{"compound": "Hf2HgC", "space_group": "R-3m", "method": "DFT (r2SCAN)", "volume [Å³ per atom]": 17}
{"compound": "Ni1 Sc1", "space_group": "Pm-3m, #221", "method": "r2SCAN+rVV10", "volume [Å³ per atom]": 15, "measured": "volume = 15.94 Å³/atom (diffraction)"}
{"compound": "Al2 As10 Au3 Ga1 Li10 Zn4", "space_group": "C222, #21", "method": "hybrid DFT (HSE06)", "volume [Å³ per atom]": 18}
{"compound": "Cd1 P2 Sr2", "space_group": "Cmc21, #36", "method": "DFT (r2SCAN)", "volume [Å³ per atom]": 27}
{"compound": "pilsenite (Bi4Te3)", "method": "rev-vdW-DF2", "volume [Å³ per atom]": 35, "measured": "volume = 34.22 Å³/atom (diffraction)"}
{"compound": "trirutile Ta2VO6", "method": "hybrid DFT (HSE06)", "volume [Å³ per atom]": 12, "measured": "volume = 11.05 Å³/atom (diffraction)"}
{"compound": "Co1 P1 Zr1", "space_group": "Pnma, #62", "method": "DFT (PBEsol)", "volume [Å³ per atom]": 14}
{"compound": "β-Ga2O3", "space_group": "C2/m", "method": "HSE06+D3", "volume [Å³ per atom]": 10, "measured": "volume = 10.44 Å³/atom (273 K, diffraction)"}